A (010) slab of Ti$_{2}$W (P2$_{1}$/m, no. 11) (11.2 Å thick layer) was studied in N12, where its calculated E$_{gap}$ equals 0.00 eV.

A C-on-N substitution (C$_{\mathrm{N}}$) in Hf$_{4}$InGaN$_{2}$ (P$\bar{6}$m2, no. 187) (sublattice concentration 1/8) was studied in GGA-PBEsol, where its ΔE$_{sub}$ equals 1.30 eV.

Within GGA-PBEsol, a (010) slab of CuGaSTe (Cc, no. 9) (12.0 Å thick layer) is found to have a VBM depth below vacuum of 5.09 eV.

Within r²SCAN, a P-on-N substitution (P$_{\mathrm{N}}$) in CaRuBN (P4/nmm, no. 129) (sublattice concentration 1/8) is found to have a ΔE$_{sub}$ of -0.44 eV.

A 2D sheet of ordered Hf$_{0.75}$Ti$_{0.25}$S$_{2}$ (R$\bar{3}$m, no. 166) (1L) was studied in HSE06+D3, where its calculated E$_{gap}$ equals 1.58 eV.

Within GGA-PBEsol, Zr$_{3}$TeSe$_{2}$ (R32, no. 155) is found to have a G$_{Hill}$ of 71.52 GPa, a polycrystalline Young's modulus (Hill) of 178.9 GPa, an ω$_{max}$(Γ) of the simulation cell of 250.1 cm-1, a ΔE$_{mix}$ vs. P$\bar{6}$m2 ZrTe and P$\bar{6}$m2 ZrSe of 47.54 meV per atom, a ν$_{H}$ of 0.251 and a speed of sound (longitudinal, polycrystalline) of 5.377 km/s.

Within r²SCAN, the (010) surface of TiTaMo3 (Fmm2) (9.1 Å film) is found to have a mean NN distance of 2.699 Å, a height difference between the highest and lowest nuclei in the film of 6.943 Å and a minimum interatomic distance of 2.674 Å.

Within r2SCAN+D3(BJ), a 2D sheet of orthorhombic SiAs$_{2}$ (1L) is found to have a VBM depth below vacuum of 5.50 eV.

A neutral Al vacancy (V$_{\mathrm{Al}}$) (site 1 of 7) in InAl$_{7}$P$_{2}$As$_{6}$ (R3m, no. 160) (supercell size: 48 atoms) was studied in r²SCAN, where its average outward displacement of the defect's nearest neighbors equals -0.144 Å and its maximum atomic displacement in the host lattice equals 0.155 Å.

A neutral Co-on-Pd antisite in Ti4Co3Pd (R-3m) (32-atom cell) was studied in LDA, where its DOS within ~0.4 eV of E$_{F}$ equals 1.402 states/eV per atom, its spin polarization ratio near the Fermi energy equals 0.93 %, its cell spin magnetic moment equals 2.659 Bohr magnetons and its maximum site-projected spin moment equals 0.369 Bohr magnetons.

Within PET-MAD-S 1.6+D3(BJ) (machine-learned potential), ZnTe (R$\bar{3}$m, no. 166) is found to have an atomic volume of 27.4 Å³/atom. Measurements on ZnTe (F-43m) find a volume of 28.22 Å³/atom (diffraction).

Within r2SCAN+SOC, the (11-20) surface of RhPtCu2 (R3m) (8.0 Å film) (remark: doubtful) is found to have a DOS within ~0.2 eV of E$_{F}$ of 1.124 states/eV per atom.

Within HISS, Hg$_{2}$Zn$_{3}$S$_{4}$Se (Cm, no. 8) is found to have a calculated E$_{gap}$ of 2.09 eV.

Within r²SCAN, a neutral Cl vacancy in TlGeVCl6 (P312) (27-atom cell, from the pure elements) is found to have an energy of formation of 1.90 eV.

CsRb3Na2As2 (P3m1) was studied in LDA (remark: doubtful: it includes the strain energy of another functional's geometry), where its E$_{form}$ equals -0.37 eV/atom.

Within HSE03, Ag$_{3}$AuIn$_{8}$ (P422, no. 89) is found to have a ΔE$_{mix}$ vs. I4/mcm AgIn$_{2}$ and I4/mcm AuIn$_{2}$ of -3.868 meV per atom.

Sr$_{6}$Ga$_{5}$N (R$\bar{3}$c, no. 167) was studied in LDA, where its DOS within ~0.4 eV of E$_{F}$ equals 0.435 states/eV per atom.

Within r2SCAN+SOC, a neutral H interstitial in Ba2PdAg3Sb4 (P-4m2) (30-atom cell) (remark: doubtful) is found to have a DOS within ~0.4 eV of E$_{F}$ of 0.352 states/eV per atom.

The (100) surface of Cd2HgSe2Te (Imm2) (11.0 Å film) was studied in GGA-PBEsol, where its calculated direct gap E$_{g}$,dir equals 0.740 eV.

A (100) slab of AgSn (I4/m, no. 87) (5.3 Å thick layer) was studied in GGA-PBEsol, where its surface energy σ equals 0.65 J/m^2.

Within HSE03, MnS$_{2}$ (P$\bar{3}$m1, no. 164) is found to have a maximum site-projected spin moment of 3.474 Bohr magnetons. In the lab, MnS2 (Pa-3) shows an ordered moment of 5 μB (for Mn, 4.2 K).

Within GGA-PBEsol, LaYCu$_{2}$ (Fm$\bar{3}$m, no. 225) is found to have a DOS within ~0.2 eV of E$_{F}$ of 0.815 states/eV per atom, a Fermi-surface average of v$_{F}$ of 3.677 10⁵ m/s, a G$_{Hill}$ of 25.69 GPa, a polycrystalline Young's modulus (Hill) of 68.49 GPa, an elastic stiffness c11 of 100.4 GPa and an elastic stiffness c12 of 52.47 GPa.

A (001) slab of NiCu (C2/m, no. 12) (11.5 Å thick layer) was studied in r²SCAN (remark: doubtful: it includes the strain energy of another functional's geometry), where its surface energy σ equals 2.26 J/m^2.

A (110) slab of Pd$_{2}$Au$_{3}$CuSn$_{6}$ (C2/m, no. 12) (12.3 Å thick layer) was studied in r²SCAN, where its vacuum work function equals 4.45 eV.